When orthorhombic ordered SnHf0.5Ti0.5O3 (Amm2) is calculated with PBEsol, the formation energy is -2.50 eV atom⁻¹.
We ran PBEsol on cubic perovskite TiPbO3 and found that its bulk modulus K is 190 GPa. When TiPbO3 (tetragonal perovskite, P4mm) is measured, the bulk modulus is 88 GPa (single crystal, Brillouin light scattering).
When cubic SnSrO3 (Pm-3m) (with the lattice vectors of SrTiO3) is calculated with MACE-MPA-0+D3(BJ) (machine-learned potential) (remark: without LO-TO splitting), the top zone-centre optical mode is 886 cm^-1.
When rhombohedral ordered Ge0.1Si0.9 (R3m) (-0.8% uniaxial strain parallel to [0001]) is calculated with PET-OMAD-S (machine-learned potential), the energy relative to the unstrained structure is 0.586 meV per atom and the σ_uniaxial (tensile > 0) is -1.169 GPa.
When cubic SrF2 is calculated with PBEsol, the Hill-averaged shear modulus G_H is 34.66 GPa, the E_VRH is 89.76 GPa, the C11 is 125.7 GPa, the C12 is 46.47 GPa and the C44 is 31.70 GPa. In the lab, it shows a shear modulus of 35 GPa, a Young's modulus of 85 GPa (single crystal), a C11 of 123.5 GPa (fluorite, single crystal, 300 K, ultrasonic), a C12 of 44 GPa (single crystal) and a C44 of 30.4 GPa (single crystal).
We ran PBE+rVV10L on a sheet of Ti2Se3S (+1.5% biaxial strain in its plane) and found that its ionisation energy is 6.26 eV.
When cubic ordered ZnTe0.75Se0.25 (P-43m) is calculated with PET-MAD-S 1.6 (machine-learned potential), the Hill-averaged shear modulus G_H is 24.94 GPa, the E_VRH is 64.03 GPa, the C11 is 70.79 GPa, the C12 is 38.69 GPa and the C44 is 33.51 GPa.
When SnSiO4 (C2) (at 4 GPa) is calculated with PBEsol, the lattice parameter a is 4.853 angstrom, the lattice parameter b is 9.072 angstrom, the c lattice constant is 8.237 angstrom, the crystal density is 3.866 g/cm³ and the nearest-neighbor distance averaged over all atoms is 1.699 angstrom.
We ran PBE on PtV2P2Br2 (C2/m) (+2% uniaxial strain along [100], other dimensions held) and found that its nearest-neighbor distance averaged over all atoms is 2.428 angstrom, its minimum distance from V to its nearest neighbors is 2.322 angstrom and its maximum first-shell V–neighbour separation r_max is 2.383 angstrom.
We ran PBEsol+D3 on Al6P5As (P3m1) and found that its average volume per atom is 20.6 Å³ per atom.
When hexagonal ReVS2Te2 (P-6m2) (+2% equibiaxial strain in (0001)) is calculated with LDA, the density of electronic states g(E) within roughly 0.2 eV on either side of the Fermi level is 0.629 states/eV per atom.
We ran r2SCAN on Ni8SiGe3 (P-6m2) (at 8 GPa) and found that its average volume per atom is 10.9 Å³ per atom.
When trigonal CSi3 (P3m1) is calculated with PBE, the average volume per atom is 15.1 Å³ per atom.
When monoclinic Sc3BN4 (Pm) (at a pressure of 3 GPa) is calculated with optB86b-vdW, the average electron effective mass is 0.87 mₑ.
When a sheet of TaS2 (isotropic in-plane strain of +1.5%) is calculated with PBEsol, the density of electronic states g(E) within roughly 0.2 eV on either side of the Fermi level is 0.520 states/eV per atom, the energy relative to the unstrained structure is 5.093 meV per atom and the avg. in-plane σ_2D (tension > 0) is 1.780 N/m.
When trigonal ReTaS2Te2 (P3m1) is calculated with rev-vdW-DF2, the average volume per atom is 21.9 Å³ per atom.
We ran PBEsol on orthorhombic NbTaO5 (Pmn21) (-3% equibiaxial strain in (001)) and found that its maximum first-shell O–neighbour separation r_max is 2.300 angstrom and its out-of-plane strain normal to (001) is 2.670 %.
When rhombohedral BiScY2O6 (R3) is calculated with PBE, the average electron effective mass is 3.00 mₑ.
We ran HSE06@PBE on AgSO3 (P21/m) and found that its calculated band-gap energy is 2.70 eV.
We ran MACE-MPA-0 (machine-learned potential) on rhombohedral InAlPBi (R3m) and found that its Hill-averaged shear modulus G_H is 17.58 GPa, its E_VRH is 47.48 GPa, its C11 is 81.20 GPa, its C12 is 42.62 GPa, its C13 is 36.98 GPa and its C33 is 80.49 GPa.
We ran r2SCAN on Li2SiO3 (Cmc21) (-2.4% biaxial strain in the (100) plane) and found that its direction-averaged hole mass m_h (harmonic mean) is 2.191 mₑ, its energy relative to the unstrained structure is 6.000 meV per atom and its mean in-plane stress σ_∥ (positive = tensile) is -4.169 GPa.
When 1T-PtSe2 is calculated with rev-vdW-DF2, the average volume per atom is 21.2 Å³ per atom. Experiment gives PtSe2 (P-3m1) a volume of 20.18 Å³/atom (diffraction).
We ran WC on cubic GeTiO3 (Pm-3m) (remark: doubtful) and found that its direction-averaged hole mass m_h (harmonic mean) is 1.473 mₑ.
When tetragonal NdMg (P4/mmm) (-1% equibiaxial strain in (001)) is calculated with PET-OMat-S (machine-learned potential), the average volume per atom is 29.3 Å³ per atom. Experimentally, unstrained NdMg (Pm-3m) has a volume of 28.96 Å³/atom (diffraction).
When orthorhombic V2GeO4F2 (Pnma) (-1% equibiaxial strain in (100)) is calculated with PET-OMat-S (machine-learned potential), the average volume per atom is 11.9 Å³ per atom. When unstrained V2GeO4F2 (Pnma) is measured, the volume is 11.33 Å³/atom (diffraction).
We ran PBE+D3(BJ) on tetragonal CdCl2 (P-4m2) and found that its crystal density is 3.546 g/cm³, its nearest-neighbor distance averaged over all atoms is 2.492 angstrom, its lattice parameter a is 4.045 angstrom and its shortest Cd nearest-neighbor distance is 2.492 angstrom. Measurements on CdCl2 (R-3m) find a density of 4.05 g/cm³ (298 K).
When cubic TaRuBa2O6 (Fm-3m) is calculated with PBE, the formation energy is -2.46 eV atom⁻¹.
We ran PBEsol on trigonal Cd3SeTe2 (P-3m1) and found that its average volume per atom is 25.5 Å³ per atom.
When rock-salt AgF (Fm-3m) (under uniaxial strain of +2.4% in the [001] direction, other dimensions fixed) is calculated with PET-MAD-S 1.6 (machine-learned potential), the energy relative to the unstrained structure is 2.561 meV per atom and the σ_uniaxial (tensile > 0) is 2.099 GPa.
When orthorhombic Li5PS4Cl2 (Amm2) (-0.5% equibiaxial strain in (001)) is calculated with PET-OMAD-S (machine-learned potential), the energy relative to the unstrained structure is 0.180 meV per atom and the mean in-plane stress σ_∥ (positive = tensile) is -0.329 GPa.
When CuInNF (P3m1) is calculated with r2SCAN, the average volume per atom is 15.3 Å³ per atom.
When anatase HfO2 (I41/amd) is calculated with PET-OMAD-S (machine-learned potential), the average volume per atom is 13.8 Å³ per atom. Experimentally, HfO2 (P21/c) has a volume of 11.53 Å³/atom (diffraction).